Simulation summary

Task: estimate the SevenNet-l3i5 (machine-learned potential) result for UCoGa in P-62m.
Answer: volume per atom 16.6 Å3/atom

Q: What does r2SCAN give for BaBiLiSSe2 in Cmcm?
A: The volume per atom is 26.4 Å3/atom.

Task: estimate the r2SCAN result for Ni5IrGe3 in Amm2.
Answer: volume per atom 12.1 Å3/atom

Q: What does vdW-DF2 give for CaMg2Co in Cmcm?
A: The volume per atom is 22.1 Å3/atom.

Task: estimate the r2SCAN+D3(BJ) result for In2Se5 in Cc (-1% uniaxial strain along [100]).
Answer: volume per atom 27.7 Å3/atom

Task: estimate the SevenNet-0 (machine-learned potential) result for Sr2LuRuO6 in P4/mmm (remark: not the ground state).
Answer: volume per atom 14.0 Å3/atom
In the lab, Sr2LuRuO6 (P21/c) shows a volume of 13.36 Å³/atom (diffraction).

Task: estimate the PET-OMAD-S (machine-learned potential) result for GeSiC in I-4m2.
Answer: volume per atom 13.9 Å3/atom

Task: estimate the MACE-MPA-0 (machine-learned potential) result for V5MnNi4 in P4/mmm.
Answer: volume per atom 12.1 Å3/atom

Q: What does PBEsol give for Mg3CrN4 in C2/m?
A: The volume per atom is 11.5 Å3/atom.

Task: estimate the rVV10 result for WHfTe4 in Cm.
Answer: volume per atom 28.1 Å3/atom

Task: estimate the r2SCAN result for MgZn2S2Se in I4mm.
Answer: volume per atom 18.7 Å3/atom

Task: estimate the MS-PBEl result for Sn9Si2C in P3m1.
Answer: volume per atom 29.4 Å3/atom